Simulation summary

* C10H7Sb3 (P-1): HSE06+D3 theoretical band gap 1.48 eV
* zinc aluminate (ZnAl2O4) (I4_1/amd), on the lattice of ZnV2O4: MS-B86bl theoretical band gap 3.81 eV
* LuAgO2 (P63/mmc), +1.12% shear strain between [0001] and [1-100]: PBEsol theoretical band gap 2.22 eV
* TiPt7 (I4/mmm): LAK theoretical band gap 0.00 eV
* CdCs2HSb (P2_1/m): r2SCAN theoretical band gap 1.69 eV
* O8SSeTe2 (Cm), -0.8% uniaxial strain along [100]: DD-r²SCANH theoretical band gap 5.04 eV
* Ca6LiN3Na2Se3 (C2/m), +3% biaxial strain in the (100) plane, other dimensions held: LDA theoretical band gap 0.70 eV
* C12H16NiO2S8 (P-1): DD-r²SCANH theoretical band gap 1.47 eV
* S7Si2Y2 (C2/m): LDA theoretical band gap 1.33 eV
* BrF3PdTl2 (Amm2): HSE06 theoretical band gap 2.55 eV
* Co4Nb2Si3 (P-3m1): r2SCAN theoretical band gap 0.00 eV
* strontium metaniobate (SrNb2O6) (Pbcn), on the lattice of CaNb2O6: HSE06 theoretical band gap 5.29 eV; vs measured: unstrained SrNb2O6 (P21/c): band gap 4.18 eV (powder, UV-vis diffuse reflectance absorption edge)
* CuGeSr2 (R3m): PBEsol theoretical band gap 0.00 eV
* AgSc3Zn2 (P-3m1): MS-B86bl theoretical band gap 0.00 eV
* wurtzite zinc telluride (P6_3mc), +2% uniaxial strain along [11-20], other dimensions held: AM05 theoretical band gap 1.17 eV; vs measured: ZnTe (P63mc): band gap 2.3 eV (nanostructure, micro-photoluminescence of single nanowires at room temperature)
* Al4As3Ga2N3 (P3m1), -0.8% uniaxial strain along [1-100]: LDA theoretical band gap 0.00 eV
* Au2Cs3NaSb2 (Pm): PBEsol theoretical band gap 0.89 eV
* PtCuF4 (Immm), +3% uniaxial strain along [100]: r2SCAN theoretical band gap 0.00 eV
* In2O4Sr3Te2 (R-3m), on the lattice of Sr3Bi2O4Te2: HSE06+D3(BJ) theoretical band gap 0.00 eV
* GeHf4In (Cmmm): GAM theoretical band gap 0.00 eV
* Al3Np (Pm-3m), +4.5% uniaxial strain along [110], other dimensions held: SCAN+rVV10 (remark: not the ground state) theoretical band gap 0.00 eV
* Mg2PtRh3 (R-3m), at 2.5 GPa: HSE06 theoretical band gap 0.00 eV
* BePb3Sn2Te6 (C2/m): HSE06 theoretical band gap 0.48 eV
* CuP2U (I4/mmm): AM05 theoretical band gap 0.00 eV
* Ba3NbO9SrTa (P3m1), +1% biaxial strain in the (0001) plane: HSE06 theoretical band gap 4.64 eV
* HfS2Se4Ta2 (P3m1): HSE06+D3(BJ) theoretical band gap 0.00 eV
* CdMg2Se5Zn2 (I-4m2): TASK theoretical band gap 3.04 eV
* BiBr6Cs2In (Fm-3m): evGW0@PBEsol theoretical band gap 1.61 eV
* ordered Mo0.5W0.5C (P-6m2): HSEsol theoretical band gap 0.00 eV; vs measured: band gap 0 eV (hexagonal, a metal, no gap)
* SnC2N2Se2 (P-1), at 1 GPa: GW (G0W0 from r²SCAN) theoretical band gap 3.37 eV
* Ba2O6PbTe (C2/m): PBEsol (remark: doubtful: two programs disagree under PBEsol) theoretical band gap 1.60 eV
* defect chalcopyrite mercury selenogallate (I-4), +2% uniaxial strain along [001]: PBEsol theoretical band gap 0.92 eV; vs measured: unstrained HgGa2Se4 (I-4): band gap 2.08 eV (experimental column of Table 2)